Calculated properties

| crystal | symmetry | system | functional | cell volume per atom [Å³/atom] | measured |
|---|---|---|---|---|---|
| A15 PtV₃ | Pm3̄n, #223 | uniaxial strain ∥ [110]: -1.5% | HSE06 | 13.4 | unstrained PtV3 (Pm-3n): volume 13.95 Å³/atom (diffraction) |
| Al₅Ru | P4/mmm, #123 | - | rMS-RPBEl | 15.7 | - |
| PtIrSi₂ | Pmn2₁, #31 | - | SevenNet-l3i5 (machine-learned potential) | 15.0 | - |
| ZrBiCuS₄ | Imma, #74 | - | PET-OMat-S (machine-learned potential) | 22.6 | - |
| γ′-Ni3Al | Pm-3m | +1% uniaxial strain along [001] | HSE06 | 11.1 | - |
| Al₃In₄Sb₃As₄ | R3m, #160 | - | PET-OMat-S (machine-learned potential) | 29.7 | - |
| Sn₃Ge₂Si₃ | Cm, #8 | - | HSEsol | 25.4 | - |
| Nb₂LaBaO₆ | P4/mmm, #123 | - | MACE-MPA-0 (machine-learned potential) | 13.9 | - |
| Lu₂Ba₃Se₆ | I4/mmm, #139 | - | vdW-DF2 | 35.2 | - |
| Li₂O (lithium oxide) | Fm3̄m, #225 | uniaxial strain ∥ [001]: +1.5% | PBEsol+D3(BJ) | 7.9 | unstrained Li2O (Fm-3m): volume 8.22 Å³/atom (diffraction) |
| PbSn₂S₂I₂ | C2/m, #12 | - | HSE06 | 36.3 | - |
| BiInNa₂ | Cmcm, #63 | - | PBEsol | 28.7 | - |
| Zn₂CdMg₂Se₅ | R3m, #160 | (0001) plane strained biaxially by +1.5% | r2SCAN | 25.8 | - |
| InCuAgY | F4̄3m, #216 | - | PET-MAD-S 1.6 (machine-learned potential) | 19.7 | - |
| Sr₃AsClBr₂ | P4/mmm, #123 | - | r2SCAN | 34.1 | - |
| CuNiTe | F4̄3m, #216 | - | PBEsol | 16.1 | - |
| CdNi₄Sb | C2/m, #12 | - | PBEsol | 13.2 | - |
| Al₂GaN₃ | Immm, #71 | (010) plane strained biaxially by -0.75% | PBEsol | 8.6 | - |
| BiSbS₂F₂ | Pmn2₁, #31 | - | PET-MAD-S 1.6+D3(BJ) (machine-learned potential) | 18.7 | - |
| Cd4Zn3S6Se | R3m | at 2 GPa | PBEsol | 22.0 | - |
| Al₂TaTi₅C₄ | P3m1, #156 | - | r2SCAN | 12.7 | - |
| AlGa₂N₂P | Imm2, #44 | (100) plane strained biaxially by +0.5% | HSE06 | 13.8 | - |
| Ba2Au4ZnGaIn2 | C222 | - | HSE06 | 25.1 | - |
| BiNiIn | F4̄3m, #216 | - | TM | 21.1 | - |
| Co₄SbAs₃S₄ | P1, #1 | - | MS1 | 14.9 | - |
| InTaO4 | C2/m | - | PET-MAD-S 1.6 (machine-learned potential) | 14.2 | InTaO4 (P2/c): volume 11.98 Å³/atom (diffraction) |
| ZrRu2TaN4 | P2/m | - | r2SCAN | 10.4 | - |
| TaWB | Cmcm | - | PET-MAD-S 1.6 (machine-learned potential) | 12.9 | - |
| ZnCa₂SrBa | P4/mmm, #123 | - | r2SCAN+SOC | 45.0 | - |
| VNi | P21/m | -1.6% uniaxial strain along [010] | r2SCAN | 11.6 | - |
| Zn₄CaTe₅ | I4̄m2, #119 | - | PBEsol | 30.5 | - |
| HfTiGeSi3 | C2 | - | LDA | 14.9 | - |